First-principles data

## monoclinic Se in P2_1/c, ε_biax = -1.5% in the (001) plane
rev-vdW-DF2 results
average volume per atom: 28.9 Å³ per atom
observed: unstrained Se (P21/c): volume = 29.25 Å³/atom (150 K, diffraction)

## IrCu3 in Pmm2
BLYP results
average volume per atom: 13.6 Å³ per atom